DFT results

Formula & Symmetry & Case & lab value & Theory & Remark & Result \\
\hline
K2ThCu2S4 & C2/m & - & optical gap 2.17 eV (at an unstated temperature, by optical spectroscopy) & r²SCAN & - & calculated bandgap energy 1.3 eV \\
C6H12 & P21/c & at a pressure of 2 GPa & C6H12 (P21/c) at ambient pressure: volume 8.02 Å³/atom (110 K, diffraction) & HSE06+D3 & - & atomic volume 7 Å3/atom \\
Ba2TlO3F & P4/nmm & - & - & LAK & doubtful: it includes the strain energy of another functional's geometry & formation energy -2.4 eV/atom \\
Ga2Al2P3Sb & R3m & - & - & r²SCAN & - & transverse wave speed cT in a polycrystalline solid 3.516 km/s; θD^el 411.9 K \\